{"compound": "O7P2V", "space_group": "P21", "method": "r2SCAN+DMFT at 600 K with no U on the anions, paramagnetic, at long wavelengths", "zero-frequency electronic refractive index n(0) within DMFT": 1.932}
{"compound": "Rb3Se5", "space_group": "P1", "method": "G0W0 with the Bethe-Salpeter equation (from r2SCAN)", "calculated optical gap E_opt from G_0W_0 plus the Bethe-Salpeter equation [eV]": 1.34, "lowest direct exciton energy (G0W0+BSE) [eV]": 1.37, "calculated binding energy of the exciton associated with the optical gap [eV]": 0.33}
{"compound": "CaMgF4", "space_group": "P21/c", "method": "r2SCAN", "bulk modulus K [GPa]": 80}
{"compound": "K2Ga2Sb2O7", "space_group": "P-3", "system": "at: M", "method": "r2SCAN, harmonic", "lowest Γ-point optical phonon frequency (r2SCAN, negative if imaginary) [cm⁻¹]": 35, "ω_max(Γ) (r2SCAN, no LO-TO splitting) [cm⁻¹]": 909, "lowest cell-doubling phonon frequency (r2SCAN, negative if imaginary) [cm⁻¹]": -9, "phonon cutoff frequency from r2SCAN [cm⁻¹]": 926, "softest M-point phonon frequency from the r2SCAN meta-GGA (imaginary given as negative) [cm⁻¹]": -9}
{"compound": "TlFeF6 (thallium iron fluoride)", "space_group": "R-3", "method": "harmonic phonons (r2SCAN, with PBEsol+U's Born charges)", "⟨F⟩_Tl (r²SCAN) [N/m]": 277, "single-axis r.m.s. atomic displacement √⟨u²⟩ of Tl at T = 298 K (r2SCAN meta-GGA) [angstrom]": 0.1085, "lowest r2SCAN phonon frequency among zone-center optical and cell-doubling modes [cm⁻¹]": 38}
{"compound": "ZrSe5 (zirconium selenide)", "space_group": "Cmcm", "method": "r2SCAN+D4", "total magnetic moment per atom [μ_B/atom]": 0.00}
{"compound": "Mg2Si", "space_group": "Fm-3m", "system": "start: r²SCAN", "expt.": "smallest direct gap 2.17 eV (roughly, at 77 K, by reflectivity)", "method": "G0W0 from r2SCAN", "smallest vertical quasi-particle gap at the G₀W₀ level with an r²SCAN reference [eV]": 2.67, "minimum direct gap minus fundamental gap from G0W0 on top of r2SCAN [eV]": 1.90}
{"compound": "Hf2GaC", "space_group": "P63/mmc", "system": "temperature: 300, mass of: Ga, mass: 7.0", "method": "Boltzmann equation in r2SCAN+rVV10, with Ga's mass set to 7", "remark": "without scattering by electrons; metallic, and in good metals electrons carry most of the heat; the lattice part leaves out scattering by electrons, so may be too high", "phonon thermal conductivity along the b axis at T = 300 K from r²SCAN Boltzmann transport calculations with the mass of one atomic species modified [W m-1 K-1]": 41.87, "κ_ph ∥ c (300 K, phonon BTE, DFT-r2SCAN, modified mass for one element) [W m-1 K-1]": 19.29}
{"compound": "ZnBiAs (zinc bismuth arsenide)", "space_group": "P1", "method": "r2SCAN+rVV10", "atomic volume [Å³/atom]": 24.7}
{"compound": "alpha-O7Si2Y2", "space_group": "P-1", "expt.": "O7Si2Y2 (γ, P21/c): bulk modulus 112 GPa (ceramic)", "method": "r2SCAN", "bulk modulus K [GPa]": 101}
{"compound": "intermetallic UAl", "space_group": "Pmma", "system": "(102) facet", "method": "r2SCAN", "WF [eV]": 3.82}
{"compound": "YTaN2 (yttrium tantalum nitride)", "space_group": "Pnma", "method": "r2SCAN", "lowest principal resistivity ρ_min at 300 K (phonon scattering only) [μΩ cm]": 49.10}
{"compound": "intermetallic ZrRh2Au", "space_group": "P4/mmm", "method": "r2SCAN, from the Fermi surface", "⟨ħω_p⟩ [eV]": 4.26}
{"compound": "CuFeGaO4 (copper iron gallium oxide)", "space_group": "Imma", "method": "r2SCAN+U", "remark": "without scattering by spins", "r2SCAN+U phonon thermal conductivity in the a direction at 300 K from Boltzmann transport theory [W m-1 K-1]": 5.94, "r2SCAN+U phonon thermal conductivity in the b direction at 300 K from the Boltzmann transport equation [W m-1 K-1]": 7.41, "κ_L along c at 300 K (r2SCAN+U, phonon BTE) [W m-1 K-1]": 5.46, "largest eigenvalue of κ_lat (r2SCAN+U, phonon BTE, T = 300 K) [W m-1 K-1]": 7.41, "κ_l,avg (300 K, isotopically pure, BTE, r²SCAN+U) [W m-1 K-1]": 6.29}
{"compound": "RuIr2", "space_group": "Immm", "system": "(031) surface", "method": "r2SCAN", "WF [eV]": 5.34}
{"compound": "BaCu4As2 (barium copper arsenide)", "space_group": "R-3m", "method": "r2SCAN+rVV10", "ΔE_f [eV atom⁻¹]": -0.41}
{"compound": "kesterite Cu2GeS4Zn", "space_group": "I-4", "method": "AMSET without the carriers' screening of phonons (r2SCAN's bands fitted to HSE06's, with spin-orbit coupling)", "μ_e (AMSET, 600 K) [cm²/(V s)]": 114, "n-type PF_max at 600 K calculated with AMSET [μW/(cm K²)]": 10.5, "AMSET-predicted Seebeck coefficient α at 600 K for 10¹⁹ cm⁻³ electron doping [μV/K]": -256, "maximum figure of merit zT under electron doping at 600 K using an assumed lattice thermal conductivity": 0.43, "AMSET-calculated n-type mobility at 600 K along the axis with the second-highest mobility [cm²/(V s)]": 114, "1/τ_POP (electrons, pure crystal, 600 K) [per ps]": 44.1}
{"compound": "K3Sc(BO3)2", "space_group": "P-3m1", "method": "r2SCAN0, of the electrons alone, at long wavelengths", "n_max − n_min": 0.107, "refractive index": 1.605}
{"compound": "In7GaP8", "space_group": "F-43m", "method": "r2SCAN's bands fitted to HSE06's (with spin-orbit coupling)", "HSE06+SOC band gap of the bands used [eV]": 1.42}
{"compound": "Cl2SiY2", "space_group": "R-3m", "method": "r2SCAN+D4", "ΔE_f [eV atom⁻¹]": -1.86}
{"compound": "Cu3Au-type PbPt3", "expt.": "volume 16.71 Å³/atom (diffraction)", "method": "r2SCAN", "atomic volume [Å³/atom]": 17.2}
{"compound": "BaGe4O9", "space_group": "P321", "method": "r2SCAN", "phonon mean-free-path at a normalised accumulated thermal conductivity of 0.5 at 300 K (Peierls–Boltzmann equation, r²SCAN) [nm]": 27.2, "four-phonon (4ph) share of scattering among the phonons responsible for heat transport at 300 K from the Peierls–Boltzmann equation in r2SCAN [%]": 7.5}
{"compound": "intermetallic CaCu", "space_group": "P21/m", "method": "r2SCAN", "G-modulus [GPa]": 21, "elastic modulus [GPa]": 53}
{"compound": "Pd3Te2", "space_group": "Cmcm", "method": "r2SCAN+rVV10", "ΔE_f [eV atom⁻¹]": -0.34}
{"compound": "MgSeTeZn", "space_group": "Pca21", "method": "HSE06", "calculated smallest direct gap [eV]": 2.78}
{"compound": "As2Se2Te", "space_group": "R3m", "method": "r2SCAN+rVV10", "ΔE_f [eV atom⁻¹]": -0.07}
{"compound": "θ-Ni2Si", "expt.": "Ni2Si (orthorhombic Pbnm, Pnma): bulk modulus 147 GPa (x-ray diffraction)", "method": "PBEsol", "bulk modulus K [GPa]": 228}
{"compound": "Ba6ZrS8 (barium zirconium sulfide)", "space_group": "Fm-3m", "system": "(210) facet", "method": "r2SCAN", "E_surf [J/m2]": 0.55}
{"compound": "BaGe2O5", "space_group": "Pbam", "method": "HSE06", "total magnetic moment per atom [μ_B/atom]": 0.00}
{"compound": "Mg2InSbN4", "space_group": "Pmn21", "method": "Boltzmann equation in r2SCAN", "proportion of κ_L due to wave-like phonon tunnelling at 300 K (Boltzmann equation, r2SCAN) [%]": 0.24, "highest-to-lowest directional ratio of lattice thermal conductivity κ_l at 300 K obtained by solving the BTE with r2SCAN force constants": 1.64, "worst-direction phonon thermal conductivity k_ph at 300 K (Boltzmann transport, r2SCAN) [W m-1 K-1]": 37.26, "r2SCAN Boltzmann-equation mean phonon linewidth relative to frequency at 300 K [%]": 0.42, "average lattice thermal conductivity at 300 K (r2SCAN) [W m-1 K-1]": 48.8}
{"compound": "intermetallic ZrTiIr", "space_group": "I4mm", "system": "spin-orbit: if heavy", "method": "the Boltzmann equation for a metal (on r2SCAN's electron-phonon coupling, with PBEsol's spin-orbit correction)", "electron-phonon resistivity ρ_e-ph at T = 300 K [μΩ cm]": 18.50, "minimum over directions of the phonon-limited resistivity ρ at 300 K (r2SCAN, with SOC correction if any) [μΩ cm]": 16.18, "maximum-to-minimum directional resistivity ratio from r2SCAN with any spin-orbit coupling correction": 1.60, "conduction-electron mean free path at 300 K calculated with r2SCAN plus any correction for spin-orbit interaction [nm]": 8.8, "Drude relaxation time at 300 K (r2SCAN, with any spin-orbit correction) [fs]": 17.6, "r2SCAN square-wire resistivity ρ (w = 8 nm, T = 300 K, any SOC correction included) [μΩ cm]": 34.2}
{"compound": "intermetallic Li2Sr2Zn", "space_group": "C2/c", "method": "r2SCAN+rVV10", "bulk modulus K [GPa]": 18}